Calculated properties

| Crystal | Symmetry | Case | Functional | Remark | Result | experiment |
|---|---|---|---|---|---|---|
| Hg3Zn3SeTe5 | P3m1 | - | Stillinger-Weber (force field) | without LO-TO splitting | highest optical phonon frequency at Γ 291 cm^-1 | - |
| Hg2 Mg3 Se5 | I-4m2 | - | r2SCAN meta-GGA | - | atomic volume 28 Å³ per atom | - |
| Bi1 I1 | Pm-3m | - | rev-vdW-DF2 | - | atomic volume 32 Å³ per atom | Bi1 I1 (C2/m): volume 39.31 Å³/atom (diffraction) |
| Cs2 Na2 Se4 Zr1 | C222 | - | DFT (PBEsol) | - | atomic volume 36 Å³ per atom | - |
| As1 Nb9 O25 | P4/n | uniaxially strained by -1.5% along [110] | r2SCAN meta-GGA | - | atomic volume 13 Å³ per atom | - |
| Ta4MoRuC2N4 | Cm | +1% biaxial strain in the (001) plane | r2SCAN meta-GGA | - | atomic volume 12 Å³ per atom | - |
| Al4 As3 Ga4 P5 | Pmm2 | at 8 GPa | PBEsol+D3(BJ) | doubtful | optical extinction coefficient at a wavelength of 193 nm 2.911 | - |
| Ca4 Mg1 Te5 | R-3m | at 3 GPa | SOGGA | - | calculated energy band gap 1.2 eV | - |
| Au2 Bi1 Sn1 | Pmmn | - | DFT (PBEsol) | - | formation energy -0.1 eV/atom | - |
| C2 Si1 V1 | P3m1 | uniaxially strained by -1% along [11-20] | r2SCAN+D3(BJ)-ATM | - | calculated energy band gap 0.0 eV | - |
| C12H18Cd2Cl4N6Te2 | P-1 | - | PET-OMat-S+D3(BJ) (machine-learned potential) | - | atomic volume 13 Å³ per atom | - |
| Al3 Co2 Fe1 | P4/mmm | - | EAM (force field) | - | atomic volume 13 Å³ per atom | - |